Calculated properties

## BaOI in R-3m
r2SCAN results
highest zone-centre vibrational wavenumber excluding the longitudinal-optical (LO) shift: 445 cm⁻¹
phonon frequency ω of the strongest Raman-active mode with 120 < ω < 400 cm⁻¹: 244 cm⁻¹
dS/dΩ of the strongest Raman line within 120–400 cm⁻¹: 302.4 10⁻⁹ per cm and steradian
Raman efficiency summed over all non-longitudinal modes between 120 and 400 cm⁻¹: 302.4 10⁻⁹ per cm and steradian
peak area of the strongest Raman mode in the 120–400 cm⁻¹ region normalized to the area of the entire spectrum: 48 %

## KBa2SbO in P4/mmm
PBEsol, quasi-harmonic to first order results
PBEsol coefficient of linear thermal expansion (CLTE) at room temperature, averaged over the three axes: 20.6 ppm/K
thermodynamic Gruneisen parameter γ_th from PBEsol at room temperature: 1.82

## LuCI in C2/m
r2SCAN+rVV10 results
transparency bandwidth above the lowest plasmon energy: 0.68 eV
bandwidth of hyperbolic dispersion: 1.87 eV
CIE 1976 a,b chroma: 21
L*: 55
CIELAB a*: 16
b*: 13

## RbLiTiO3 in Cmcm
r2SCAN results
effective hole mass m_h* along the direction of largest mass: 5.98 m₀
energy separation between the highest and second-highest valence bands at the VBM k-point: 0.14 eV
minimum interband spacing to the next-higher band over near-edge electron states: 0.79 eV
minimum splitting between the top two valence bands near the VBM: 0.00 eV

## rock salt TiN in Fm-3m
PBEsol results
net spin moment: 0.00 μB/atom

## CsSiPTe in I-4
r2SCAN+rVV10 results
largest Brillouin scattering figure of merit n⁷p²/ρv: 3535.3 10⁻⁹ m² s/kg
pressure coefficient of the mean refractive index: 133.52 10⁻³ per GPa

## LiPd in P-6m2
r2SCAN results
electronic DOS g(E_F): 0.271 per eV per atom

## BaSnS3 in Pnma
r2SCAN results
ΔH_f: -1.33 eV per atom

## ZrMo2O8 in C2/m
r2SCAN+rVV10 results
effective hole mass m_h* along the direction of largest mass: 4.55 m₀
energy separation between the highest and second-highest valence bands at the VBM k-point: 0.35 eV
minimum interband spacing to the next-higher band over near-edge electron states: 0.21 eV
minimum splitting between the top two valence bands near the VBM: 0.17 eV

## ordered Cs0.75Rb0.25O in C2
r2SCAN+rVV10 results
net spin moment: 0.00 μB/atom

## Zn2SiH2F6 in Cmce
HSE06+D3 results
computed band gap: 5.96 eV

## BaCdTi2O6 in R3
r2SCAN results
net spin moment: 0.00 μB/atom

## Li2NiAl3 in R-3m
PBE results
mass per unit volume: 2.71 g/cm^3
ΔE vs. competing phases: 130 meV per atom
energy of cohesion: 3.29 eV per atom
electronic DOS g(E_F): 0.33 per eV per atom

## NaYTe2 in R-3m
r2SCAN+rVV10 results
net spin moment: 0.00 μB/atom

## LaNiPb in P6_3/mmc
r2SCAN results
maximum magnetic moment on an individual atom: 0.38 Bohr magnetons
net magnetization: 0.10 T
Fermi-level spin polarization magnitude: 27 %
min(E_non-FM) − E_FM: 5 meV per magnetic atom

## YbRhIn5 in P4/mmm
r2SCAN results
volume: 22.7 Å^3/atom
measured: volume = 22.45 Å³/atom (diffraction)

## RuOsGe3 in Pbcn
r2SCAN+rVV10 results
wavenumber of the lowest optical phonon at the Γ point: 60 cm⁻¹
highest Γ-point phonon frequency including LO–TO splitting: 349 cm⁻¹
mean polar phonon frequency: 86 cm⁻¹

## MoReBC in P3m1
r2SCAN results
volume: 10.5 Å^3/atom

## LuNiSi in Pnma
r2SCAN results
volume: 15.9 Å^3/atom

## Sr3Sc2O5I2 in Cmcm
r2SCAN results
remark: or more
heaviest principal electron mass: 50 m₀
effective hole mass m_h* along the direction of largest mass: 50 m₀

## LiPdTe in F-43m
linear response in r2SCAN results
electron-phonon coupling constant λ: 0.57

## delafossite AgCrO2 in R-3m
r2SCAN+U results
minimum splitting between the top two valence bands near the VBM: 0.00 eV
lowest hole effective mass in any crystal direction: 3.20 m₀
effective hole mass m_h* along the direction of largest mass: 12.66 m₀
energy separation between the highest and second-highest valence bands at the VBM k-point: 0.29 eV

## HfPb9 in P4/mmm
r2SCAN+rVV10 results
net spin moment: 0.00 μB/atom

## YBiTe in P4/nmm
PBE results
computed band gap: 0.00 eV